Computed values

According to HSE, Cs2NaIrF6 in P-3m1, trigonal has a theoretical E_gap of 4.8 eV.
As measured, CsNiCl3 (P63/mmc) has an optical gap of 3.51 eV (powder, diffuse reflectance). According to HSE, CsNiCl3 in P63/mmc has a theoretical E_gap of 4.5 eV.
According to r2SCAN+rVV10, CsNaSnO3 in Cmcm has a theoretical E_gap of 2.5 eV.
When AgBiS2 (phase not stated) is measured, the optical gap is 0.9 eV (reflectivity). At the HSE level, AgBiS2 in P3121, trigonal shows a theoretical E_gap of 1.5 eV.
According to HSE, LuSF in P4/nmm, tetragonal has a theoretical E_gap of 2.3 eV.
At the GGA-PBEsol level, NbRuAs in P-62m shows a theoretical E_gap of 0.0 eV.
According to r²SCAN, Mg7Sn2Te3 in R3m, rhombohedral has a theoretical E_gap of 0.5 eV.
According to r2SCANh, CaMgSn in F-43m, cubic has a theoretical E_gap of 1.2 eV.
According to HSE, Ba2CoTaSe6 in P-3m1, trigonal has a theoretical E_gap of 0.8 eV.
Experiment gives EuSe (Fm-3m) an optical gap of 1.78 eV (298 K, optical absorption threshold). At the r2SCAN+rVV10 level, CsCl-type EuSe shows a theoretical E_gap of 0.0 eV.
At the r²SCAN level, La2Pt in R-3m shows a theoretical E_gap of 0.0 eV.
According to HSE, CsNa2AuS2 in C2/c, monoclinic has a theoretical E_gap of 3.5 eV.